L12 La3In: calculated and measured properties

### Superconducting temperature
| source | value | notes |
|---|---|---|
| experiment | 10.4 K | Cu3Au type |
| experiment | 10 K | - |
| experiment | 10.5 K | - |
| experiment | 9.4 K | roughly, at the onset, by magnetic susceptibility, on a single crystal |
| isotropic Eliashberg theory in PBEsol | 10.8 K | calculated |
| anisotropic Eliashberg theory in PBEsol | 11 K | calculated |

### Band gap
| source | value | notes |
|---|---|---|
| experiment | 0 eV | a metal, no gap |
| r²SCAN | 0.00 eV | calculated |
| LDA | 0.00 eV | calculated |
| GGA-PBEsol | 0.00 eV | calculated |
| GGA-PBE | 0.00 eV | calculated |
| RPBE | 0.00 eV | calculated |
| r2SCAN+D3(BJ) | 0.00 eV | calculated |
| rVV10 | 0.00 eV | calculated |
| r2SCAN+rVV10 | 0.00 eV | calculated |
| r2SCAN+SOC | 0.00 eV | calculated |
| PBE+rVV10L | 0.00 eV | calculated |

### Lattice constant a
| source | value | notes |
|---|---|---|
| experiment | 5.085 Å | diffraction |
| experiment | 5.075 Å | ordered Cu3Au type |
| experiment | 5.07 Å | L1_2 |
| GGA-PBE | 5.077 Å | calculated |
| r²SCAN | 5.076 Å | calculated |

### Electron-phonon coupling
| source | value | notes |
|---|---|---|
| experiment | 1.13 | single crystal, by McMillan's formula, McMillan equation |
| linear response in PBEsol | 1.9 | calculated |

### Volume
| source | value | notes |
|---|---|---|
| experiment | 32.88 Å³/atom | diffraction |
| rVV10 | 33.44 Å³/atom | calculated |
| GGA-PBE | 32.72 Å³/atom | calculated |
| r²SCAN | 32.79 Å³/atom | calculated |
| r2SCAN+SOC | 32.68 Å³/atom | calculated |
| LDA | 30.53 Å³/atom | calculated |
| r2SCAN+D3(BJ) | 31.92 Å³/atom | calculated |
| GGA-PBEsol | 30.64 Å³/atom | calculated |
| RPBE | 34.07 Å³/atom | calculated |
| MACE-MPA-0 (machine-learned potential) | 32.69 Å³/atom | calculated |
| r2SCAN+rVV10 | 31.99 Å³/atom | calculated |
| PBE+rVV10L | 32.02 Å³/atom | calculated |
| PET-OMat-S (machine-learned potential) | 32.65 Å³/atom | calculated |
| SevenNet-0 (machine-learned potential) | 32.67 Å³/atom | calculated |